According to r2SCAN, GaB2NAs2 (space group P3m1) (at 6 GPa) (remark: without LO-TO splitting) has a highest zone-center phonon of 932 cm-1.
At the r2SCAN level, Al2O3 (space group Cmc2_1) (remark: without LO-TO splitting) shows a highest zone-center phonon of 1064 cm-1. Measurements on Al2O3 (corundum, R-3c) find a highest zone-centre phonon of 751 cm⁻¹ (ceramic, Raman backscattering).
At the r2SCAN+D3(BJ) level, HfSn2S5Se (space group P3m1) (remark: without LO-TO splitting) shows a highest zone-center phonon of 361 cm-1.
At the HSE06 level, Ta2V3 (space group Fmmm) (at 12 GPa) (remark: without LO-TO splitting) shows a highest zone-center phonon of 283 cm-1.
According to PBEsol, B2 FeSi (remark: without LO-TO splitting) has a highest zone-center phonon of 331 cm-1. In the lab, FeSi (cubic B20, P213) shows a highest zone-centre phonon of 436 cm⁻¹ (Raman scattering).
At the GAM level, TiIr (space group Cmmm) (-0.75% biaxial strain in the (001) plane) (remark: without LO-TO splitting) shows a highest zone-center phonon of 317 cm-1.
According to PBEsol, Zn3SSeTe (space group Imm2) (remark: without LO-TO splitting) has a highest zone-center phonon of 279 cm-1.
According to HSE06, YCoAl2 (space group Cmcm) (+0.5% uniaxial strain along [100]) (remark: without LO-TO splitting) has a highest zone-center phonon of 344 cm-1.
According to r2SCAN, Hf6PtAl2 (space group P-62m) (-2% biaxial strain in the (11-20) plane) (remark: without LO-TO splitting) has a highest zone-center phonon of 334 cm-1.
According to PBEsol, SnGe5 (space group P3m1) (remark: without LO-TO splitting) has a highest zone-center phonon of 272 cm-1.
At the PET-OMAD-S+D3(BJ) (machine-learned potential) level, BiAlTe3 (space group P2_1/m) (remark: without LO-TO splitting) shows a highest zone-center phonon of 385 cm-1.
According to PBEsol, RhPSe (space group P2_13) (at 10 GPa) (remark: without LO-TO splitting) has a highest zone-center phonon of 424 cm-1.